Computed values

[HSE06] LiMnAs in P4/nmm: cell volume per atom = 18.2 A^3/atom; vs measured: volume 18.72 Å³/atom (diffraction)
[r2SCAN+U] CrMoO4 in Cmmm: total magnetic moment per atom = 0.67 Bohr magnetons per atom
[r2SCAN] NaScSe2 in R-3m: cell volume per atom = 22.9 A^3/atom
[AFQMC on cohesion (against r2SCAN)] SrGeTeO6 in P312: cohesive energy correction ΔE_coh from AFQMC = -0.03 eV atom⁻¹
[PBEsol] LiAl(CN2)2 in Pnnm: total magnetic moment per atom = 0.00 Bohr magnetons per atom
[r2SCAN] Rh8IrAg3Zn12 in P4/mmm: cell volume per atom = 13.8 A^3/atom
[r2SCAN] Ra2BaUO6 in P1: enthalpy of formation = -3.19 eV atom⁻¹
[HSE06+D3] SO3I2Cl in P-1: calculated lowest direct bandgap = 1.47 eV, density ρ = 3.81 g/cm^3, formation energy with respect to competing phases = 47 meV atom⁻¹
[HSE06] Cs3Sn2I9 in P3m1: calculated bandgap = 0.22 eV
[PBE] FeCo2B in I-4: maximum local magnetic moment = 2.28 μ_B, volume magnetization μ0M = 1.37 T, magnitude of the spin polarization at the Fermi level = 43 %, ferromagnetic stabilization energy relative to the lowest competing magnetic order = 82 meV per magnetic atom
[r2SCAN] EuPdGa2 in Cmcm: density ρ = 8.15 g/cm^3, formation energy with respect to competing phases = 34 meV atom⁻¹, crystal binding energy relative to isolated atoms = 3.70 eV atom⁻¹, density of states at the Fermi level = 0.75 per eV per atom
[r2SCAN] CsCo2As2 in I4/mmm: cell volume per atom = 21.5 A^3/atom
[HSE06] monoclinic lanthanum cobalt manganese oxide: electronic band gap at the HSE06 level = 2.41 eV
[r2SCAN+rVV10] Mg7Fe4O8(OH)10 in P3m1: enthalpy of formation = -1.94 eV atom⁻¹
[r2SCAN] Ba3Mn4Ni2P6 in I4/mmm: cell volume per atom = 20.3 A^3/atom
[r2SCAN] Ba3OsN3 in P63/m: enthalpy of formation = -0.70 eV atom⁻¹
[r2SCAN] Rb3Pt2Sc3S10 in Cm: enthalpy of formation = -1.47 eV atom⁻¹
[r2SCAN] CsNiPb4 in I4/mcm: total magnetic moment per atom = 0.00 Bohr magnetons per atom
[r2SCAN] Cs2AlH3 in P63mc: cell volume per atom = 27.3 A^3/atom
[r2SCAN] caesium permanganate (CsMnO4) in R3m, spin polarisation off: enthalpy of formation = -1.58 eV atom⁻¹
[r2SCAN+U] manganese(IV) fluoride (MnF4) in I4/mmm: maximum local magnetic moment = 2.32 μ_B, volume magnetization μ0M = 0.00 T, ferromagnetic stabilization energy relative to the lowest competing magnetic order = -20 meV per magnetic atom
[PBE] K2CrMoO2F4 in C2/m: maximum local magnetic moment = 2.82 μ_B, volume magnetization μ0M = 0.00 T, ferromagnetic stabilization energy relative to the lowest competing magnetic order = -28 meV per magnetic atom
[r2SCAN] GdNiP in P63/mmc: maximum local magnetic moment = 7.12 μ_B, volume magnetization μ0M = 1.64 T, magnitude of the spin polarization at the Fermi level = 39 %, ferromagnetic stabilization energy relative to the lowest competing magnetic order = 21 meV per magnetic atom
[r2SCAN+U+rVV10] CuNiBr4 in Pc: cell volume per atom = 23.9 A^3/atom
[PBE] iron thiochromite (FeCr2S4) in C2/m: total magnetic moment per atom = 0.00 Bohr magnetons per atom; vs measured: FeCr2S4 (Fd-3m): net moment 0.269 μB/atom (at 4.2 K, by magnetometry, on a single crystal)
[r2SCAN] YbScIr4 in F-43m: cell volume per atom = 17.1 A^3/atom
[r2SCAN] MgReH8 in Cm: density ρ = 4.03 g/cm^3, formation energy with respect to competing phases = 83 meV atom⁻¹, crystal binding energy relative to isolated atoms = 2.85 eV atom⁻¹
[HSE06] Y2Mo2O7 in Fd-3m: enthalpy of formation = -2.74 eV atom⁻¹
[PBEsol] CoGe2 in Cmce: total magnetic moment per atom = 0.00 Bohr magnetons per atom
[r2SCAN] LiBaBr3 in Pnma: total magnetic moment per atom = 0.00 Bohr magnetons per atom
[PBE] lead(II) selenite (PbSeO3) in Ama2: density ρ = 6.57 g/cm^3, formation energy with respect to competing phases = 22 meV atom⁻¹, crystal binding energy relative to isolated atoms = 4.00 eV atom⁻¹; vs measured: PbSeO3 (molybdomenite, monoclinic, P21/m): density 7.07 g/cm³ (directly measured density)
[r2SCAN+U+rVV10] MoO3·H2O in Cm: enthalpy of formation = -1.52 eV atom⁻¹; vs measured: H2MoO4 (phase not stated): formation enthalpy -250 kcal/mol (298 K)